Calculated properties

With HSE03, we obtain for a sheet of HfSnTe4 a theoretical band gap of 0.00 eV.

With PBE+D3(BJ), we obtain for SeTeTi (P$\bar{6}$m2) (at the lattice parameters of MoSeTe) a theoretical band gap of 0.00 eV.

Calculations on SbSe$_5$Ta (Cmmm) (pressurized to 20 GPa) with hybrid DFT (HSE06) yield a theoretical band gap of 0.00 eV.

With HSEsol, we obtain for AlGa$_2$O$_6$Sc (R3) a theoretical band gap of 5.35 eV.

With HSE06@PBE, we obtain for Ba2LaNbO6 (C2/m) a theoretical band gap of 5.02 eV.

With DFT (PBEsol), we obtain for a two-dimensional structure of CrFeO$_4$ a theoretical band gap of 0.00 eV.

Calculations on a two-dimensional structure of Nb$_2$PdS$_3$Se$_3$ (both in-plane lattice constants changed by +2.4%) with DFT (PBEsol) yield a theoretical band gap of 0.00 eV.

With DFT (r2SCAN), we obtain for BaO$_6$Ru$_2$Sr (Fm$\bar{3}$m) a theoretical band gap of 0.00 eV.

Calculations on orthorhombic AsCu$_3$S$_4$ ((001) in-plane biaxial strain of +1%) with hybrid DFT (HSE06) yield a theoretical band gap of 0.62 eV. Experiment gives unstrained AsCu3S4 (Pmn21) a band gap of 1.24 eV.

With HSE06@PBE, we obtain for CdAs (Pbca) a theoretical band gap of 0.59 eV.

Calculations on CdHgS$_4$Zn$_2$ (P3m1) (+3% biaxial strain in (0001), no Poisson relaxation) with HSE06@PBE yield a theoretical band gap of 1.57 eV.

Calculations on MgZn3O4 (Pm) with rSCAN yield a theoretical band gap of 1.80 eV. In experiments on Mg0.25Zn0.75O (alloy, wurtzite, P63mc), the band gap is 3.8 eV (film, 300 K, optical absorption).